DFT results

| Formula | Space group | Theory | Average volume per atom [Å³ per atom] | lab value |
|---|---|---|---|---|
| triclinic SbSeS5 | P1 | r2SCAN+rVV10 | 28.3 | - |
| monoclinic Y4C7 | P2_1/c | r²SCAN | 14.5 | - |
| tetragonal vanadium dioxide | P4/nmm | HSE | 15.1 | VO2 (P21/c): volume 9.84 Å³/atom (diffraction) |
| BaZrSb2 | I-42d | HSE06+D3 | 34.7 | - |